Simulation summary

According to r2SCAN, rhombohedral S (external pressure of 1.5 GPa) has a theoretical smallest direct gap of 2.320 eV.

According to r2SCAN, Pb3SnS2Se2 (Pmm2, No. 25) has a theoretical smallest direct gap of 0.224 eV.

At the GW (G0W0@r²SCAN) level, ordered RuSi0.5Ge0.5 (P21, No. 4) (keeping the Fe2SiGe lattice) (remark: doubtful) shows a theoretical smallest direct gap of 0.257 eV. As measured, unstrained RuSi0.5Ge0.5 (alloy, P213) has a band gap of 0.2 eV (electrical transport).

At the DD-RSH-CAM level, TaVP2O10 (P4mm, No. 99) (external pressure of 4 GPa) shows a theoretical smallest direct gap of 4.617 eV and a median energy of the optical transitions of 10.43 eV.

At the HSE06+D3(BJ) level, C2H7N3O2 (P-1, No. 2) shows a theoretical smallest direct gap of 5.280 eV and a hole mass (harmonic mean over directions) of 3.647 m_e.

According to HSE06, NaIn4I5 (R-3m, No. 166) ((0001) plane strained biaxially by +2.4%) has a theoretical smallest direct gap of 2.111 eV.

At the HSE06 level, La2MoO6 (I-42m, No. 121) (external pressure of 12 GPa) shows a theoretical smallest direct gap of 4.983 eV and a median energy of the optical transitions of 9.687 eV. In experiments on La2MoO6 (I-42m) at ambient pressure, the band gap is 3.65 eV (powder, absorption edge from reflection spectrum).

At the HSE06 level, Mg2MnN3 (P-1) (-3% uniaxial strain along [001]) (remark: doubtful: the step to a band edge, which was taken from another method's bands, may not hold here) shows a theoretical smallest direct gap of 2.080 eV.

At the HLE16 level, Cu2B2S3Se (Pc) (+3% uniaxial strain along [100], other dimensions held) shows a theoretical smallest direct gap of 2.760 eV.

At the Hartree-Fock level, InBPSb (P3m1, No. 156) shows a theoretical smallest direct gap of 6.524 eV.

According to r²SCANh, ordered Mg1.5Zn0.5InPN4 (P1, No. 1) (keeping the Mg3ZnGa2P2N8 lattice) has a theoretical smallest direct gap of 3.549 eV.

According to B3PW91, LiNbO2 (P63/mmc) has a theoretical smallest direct gap of 2.871 eV.

At the vdW-DF-cx level, β-Lu2Si2O7 (+3.38% [001]/[010] shear strain) shows a theoretical smallest direct gap of 4.707 eV. Experimentally, unstrained Lu2Si2O7 (C2/m) has an optical gap of 7.15 eV (10 K, exciton peak in synchrotron VUV luminescence excitation).

At the LDA level, AsAl4B3N8 (P3m1) shows a theoretical smallest direct gap of 0.816 eV.

According to RS-DDH, PbSnS2 (Amm2, No. 38) has a theoretical smallest direct gap of 1.095 eV.

According to mBEEF, Cs2NaYbCl6 (Fm-3m) (remark: 4f levels left out) has a theoretical smallest direct gap of 6.139 eV.

At the DD-r²SCANH level, rock-salt SrO (Fm-3m) (+3% biaxial strain in the (110) plane) shows a theoretical smallest direct gap of 5.971 eV. Experiment gives unstrained SrO (NaCl structure, Fm-3m) a smallest direct gap of 5.79 eV (2 K, at X).

According to MN15, KAlSe2 (I-42d, No. 122) (external pressure of 2 GPa) has a theoretical smallest direct gap of 5.040 eV.

At the DD-RSH-CAM level, C4H10Cl2N6O4Zn (P21/c, No. 14) shows a theoretical smallest direct gap of 8.862 eV.

According to PBEsol, ordered In0.8Al0.2P0.6As0.4 (Imm2, No. 44) (keeping the Ga4AlP3As2 lattice) has a theoretical smallest direct gap of 0.724 eV.

According to rVV10, C6H10O6 (C2, No. 5) (external pressure of 6 GPa) has a theoretical smallest direct gap of 3.752 eV.

According to r²SCAN+D3(BJ), C2H6Br5SeTa (Cmc21) (at 1 GPa) has a theoretical smallest direct gap of 2.183 eV.

According to LDA, C2H7NS (Cc, No. 9) (external pressure of 3 GPa) has a theoretical smallest direct gap of 3.751 eV.

At the LDA level, SrCd2F6 (C2/m, No. 12) shows a theoretical smallest direct gap of 3.937 eV.